Calculated properties

When tetragonal RhCu2In (space group P4/mmm) is calculated with GGA-PBEsol, the Debye temperature (elastic) is 364.0 K.

When orthorhombic Hf2TaWC4 (space group Cmmm) is calculated with GGA-PBEsol, the Debye temperature (elastic) is 574.8 K.

When RuGe2 (space group I4/mcm) is calculated with HSE, the Debye temperature (elastic) is 416.1 K.

When cotunnite-type PbBr2 (space group Pnma) (at a pressure of 2 GPa) is calculated with GGA-PBEsol, the Debye temperature (elastic) is 139.0 K.

When Na2CdSiSeTe3 (space group Cm) is calculated with GGA-PBEsol, the Debye temperature (elastic) is 140.3 K.

When monoclinic Ta4CuAgAl6 (space group C2/m) is calculated with GGA-PBEsol, the Debye temperature (elastic) is 387.5 K.

We ran r²SCAN on tetragonal Mg4GeS5 (space group I4) and found that its Debye temperature (elastic) is 515.5 K.

When hexagonal BaAgBi (space group P-6m2) is calculated with GGA-PBEsol, the Debye temperature (elastic) is 176.6 K. Measurements on BaAgBi (P63/mmc) find a Debye temperature of 173 K (single crystal, calorimetric, low-temperature Cp/T fit with T^3 and T^5 terms).

When monoclinic ordered GaP0.4As0.6 (space group C2) is calculated with GFN1-xTB (tight binding), the Debye temperature (elastic) is 312.0 K.

When EuGe2-type CaSi2 (space group P-3m1) is calculated with GGA-PBEsol, the Debye temperature (elastic) is 436.8 K.

When orthorhombic Ta3HfC4 (space group Pmmm) is calculated with HSE, the Debye temperature (elastic) is 600.5 K.

We ran GGA-PBEsol on tetragonal Cr2In (space group I4/mmm) and found that its Debye temperature (elastic) is 442.4 K.

We ran MACE-MPA-0 (machine-learned potential) on monoclinic Th4Si3GeSe4 (space group C2/m) and found that its Debye temperature (elastic) is 291.1 K.

When hexagonal CsBeAs (space group P-6m2) is calculated with GGA-PBEsol, the Debye temperature (elastic) is 273.1 K.

We ran GGA-PBEsol on trigonal BaMgBiH (space group P3m1) and found that its Debye temperature (elastic) is 221.3 K.

When Ti2Ta3 (space group C2/m) is calculated with GGA-PBEsol, the Debye temperature (elastic) is 258.2 K.

We ran PET-MAD-S 1.6+D3(BJ) (machine-learned potential) on monoclinic Fr2Li3Br5 (space group C2/m) and found that its Debye temperature (elastic) is 141.9 K.

We ran GGA-PBEsol on orthorhombic Hf2TaSi6 (space group C222) and found that its Debye temperature (elastic) is 514.7 K.

When rhombohedral In4GaAsSb4 (space group R3m) is calculated with GGA-PBEsol, the Debye temperature (elastic) is 209.0 K.

When orthorhombic ScPdIn (space group Cmcm) is calculated with GGA-PBEsol, the Debye temperature (elastic) is 247.5 K.

When orthorhombic ordered ZnS0.4Te0.6 (space group Imm2) is calculated with GGA-PBEsol, the Debye temperature (elastic) is 260.9 K.

We ran GGA-PBEsol on monoclinic CuAg4Sn (space group C2/m) and found that its Debye temperature (elastic) is 185.4 K.

When orthorhombic Sb2ZrO5 (space group Cmc2_1) is calculated with GGA-PBEsol, the Debye temperature (elastic) is 326.0 K.

When Mg2RhIn3 (space group R-3m) is calculated with GGA-PBEsol, the Debye temperature (elastic) is 242.3 K.

We ran GGA-PBEsol on HfSn3O8 (space group C2/m) and found that its Debye temperature (elastic) is 504.7 K.

When ZrNbTi2N4 (space group Pmm2) is calculated with GGA-PBEsol, the Debye temperature (elastic) is 722.8 K.

We ran HSE on tetragonal Ta2AuZn (space group P4/mmm) and found that its Debye temperature (elastic) is 293.5 K.

When rhombohedral LaYSnSe (space group R3m) is calculated with GGA-PBEsol, the Debye temperature (elastic) is 214.9 K.

When tetragonal MgBeSe2 (space group P-4m2) is calculated with DFT-LDA, the Debye temperature (elastic) is 319.5 K.

When monoclinic Cd2HgSe2S (space group Cm) is calculated with PET-OMAD-S (machine-learned potential), the Debye temperature (elastic) is 168.5 K.

When K2YBiSe4 (space group P2/m) is calculated with PET-OMat-S (machine-learned potential), the Debye temperature (elastic) is 223.0 K.

We ran GGA-PBEsol on rhombohedral NaGaSe2 (space group R-3m) and found that its Debye temperature (elastic) is 281.6 K.